Calculations on baddeleyite-type hafnium(IV) oxide (ε_[100] = -1.5%, uniaxial) with DFT (PBE) yield a lattice constant a of 5.090 Å, a lattice constant b of 5.247 Å, a lattice constant c of 5.345 Å, a density of 9.921 g/cm³, a mean distance to the nearest neighbour of 2.090 Å and a longest distance from O to its first shell of neighbours of 2.260 Å. Experimentally, HfO2 (P21/c) has a = 5.116, b = 5.172, c = 5.295 Å (on the paper's own axes). Experimentally, unstrained HfO2 (monoclinic, baddeleyite type, P21/c) has a density of 10.108 g/cm³ (298 K, X-ray density).
With DFT (PBE), we obtain for rhombohedral divanadium trioxide (ε_[0001] = +3%, uniaxial) (remark: doubtful: the run may have ended in a false, metastable or unconverged electronic or spin state) a net moment of 0.52 μB/atom.
Calculations on face-centered cubic yttrium with DFT (r2SCAN) yield a bulk modulus of 38 GPa. When Y (P63/mmc) is measured, the bulk modulus is 41 GPa (298 K).
Calculations on In4P3As (space group No. 8) with DFT (PBEsol) yield a lattice constant a of 13.91 Å, a lattice constant b of 4.197 Å, a lattice constant c of 7.262 Å, a density of 4.989 g/cm³, a mean distance to the nearest neighbour of 2.555 Å and a β of the conventional cell of 100.1 °.
With SCAN, we obtain for Ge2SbGaTe5 (space group P3m1) (P3m1 order with 20% unlike pairs) a density of states within about 0.4 eV of the Fermi level of 0.358 states/eV per atom.
Calculations on In2Sc5N7 (space group No. 71) with PET-OMAD-S (machine-learned potential) yield a bulk modulus of 193 GPa.
Calculations on Ge2SeTe (space group No. 8) with DFT (r2SCAN) yield a volume of 25.8 Å³/atom.
Calculations on ZrHf3O8 (space group No. 115) with PET-OMat-S (machine-learned potential) yield a volume of 11.3 Å³/atom.
Calculations on MgIn2Se4 (space group Fd-3m) with DFT (LDA) yield an energy relative to the I-42d structure of -30.23 meV/atom.
With MACE-MPA-0 (machine-learned potential), we obtain for SnRuCa2O6 (space group No. 87) (remark: not the ground state; without LO-TO splitting) a top optical phonon of 710 cm-1.
With DFT (PBEsol), we obtain for niobium monophosphide (space group No. 109) (ε_[110] = +0.8%, uniaxial) an energy relative to the unstrained cell of 1.156 meV/atom and a uniaxial stress, positive in tension of 3.192 GPa.
With MACE-MPA-0+D3(BJ) (machine-learned potential), we obtain for Be3Cd2Zn2Se7 (space group R3m) a lowest optical phonon at the zone centre (negative if imaginary) of 23.28 cm⁻¹.
Calculations on Na2VF6 (space group C2/m) with DFT (PBE) yield an energy of formation of -2.84 eV/atom.
With PET-OMAD-S (machine-learned potential), we obtain for chalcopyrite CGSe (-0.8% equibiaxial strain in (001)) a volume of 21.4 Å³/atom. As measured, unstrained CuGaSe2 (I-42d) has a volume of 21.76 Å³/atom (293 K, diffraction).
Calculations on FeBN2 (space group P-3m1) (at 4 GPa) with rev-vdW-DF2 yield a lattice constant a of 2.594 Å, a lattice constant c of 12.41 Å, a density of 4.348 g/cm³, a mean distance to the nearest neighbour of 1.616 Å, a shortest distance from Fe to its first shell of neighbours of 1.735 Å and a longest distance from Fe to its first shell of neighbours of 1.735 Å.
Calculations on Ruddlesden-Popper distrontium titanate (space group No. 139) (pressure: 15 GPa) with DFT (PBEsol) yield a lowest optical phonon at the zone centre (negative if imaginary) of 140.4 cm⁻¹.